DFT results

- cubic LaCoO3 (Pm-3m): AM05 (remark: doubtful) net magnetization 0.29 Bohr magnetons per atom; vs experiment: LaCoO3 (phase not stated): saturation moment per atom 0.12 μB (10 K, tensile-strained epitaxial film on LSAT(110), magnetization curve)
- Au2Te2S, sheet: PBE formation energy 0.14 eV atom⁻¹
- trigonal CuGaO2 (P3m1): PBEsol DOS near EF (about ±0.2 eV) 0.418 states/eV per atom, Fermi velocity averaged over the Fermi surface 1.255 10⁵ m/s, largest local spin magnetic moment μ_spin 0.068 μB, near-EF spin polarization -14.18 %
- tetragonal Fe5B2P (I4/mcm): rev-vdW-DF2 DOS near EF (about ±0.4 eV) 0.971 states/eV per atom, near-EF spin polarization -39.98 %, largest local spin magnetic moment μ_spin 1.718 μB; vs experiment: ordered moment 1.73 μB (tetragonal, for Fe, magnetization)
- monoclinic Pd8GeSi7 (Cm): SevenNet-0 (machine-learned potential) (remark: doubtful: it relaxed to a cell whose proportions differ from the given one's by over 8%) polycrystalline shear modulus in the Voigt-Reuss-Hill approximation 27.37 GPa, Young's modulus (Voigt–Reuss–Hill average) 76.68 GPa
- hexagonal WMoSe4 (P-6m2): r2SCAN+D3(BJ) average electron effective mass 0.55 mₑ
- orthorhombic SrRuO3: PBEsol longest Ru–neighbour distance in the first coordination sphere 1.985 Å
- fluorite CdF2 (Fm-3m): GW (G0W0@PBE) theoretical min. direct gap 6.497 eV; vs experiment: smallest direct gap 8.7 eV
- rhombohedral BiCrO3 (R32), uniaxially strained by -2% along [0001]: PBE theoretical band gap 0.36 eV; vs experiment: unstrained BiCrO3 (monoclinic distorted perovskite, C2/c): band gap 1.4 eV (powder, soft X-ray emission and absorption)
- tetragonal Th2AsO2I (P4mm): HSE03 theoretical band gap 0.60 eV
- 3R-MoS2 (R3m), +1.6% uniaxial strain along [11-20]: PET-OMAD-S+D3(BJ) (machine-learned potential) average volume per atom 16.3 Å³ per atom; vs experiment: unstrained MoS2 (R3m): volume 17.68 Å³/atom (diffraction)
- hexagonal SiO2 (P6222), (10-10) in-plane biaxial strain of +2.4%: GLLB-SC (remark: doubtful: the differences between the cells may be largely numerical noise or rounding) average electron effective mass 0.56 mₑ; vs experiment: SiO2 (amorphous): electron mass 0.5 m_e (film, tunnelling effective mass, thermally grown thin oxide, Fowler-Nordheim tunnelling)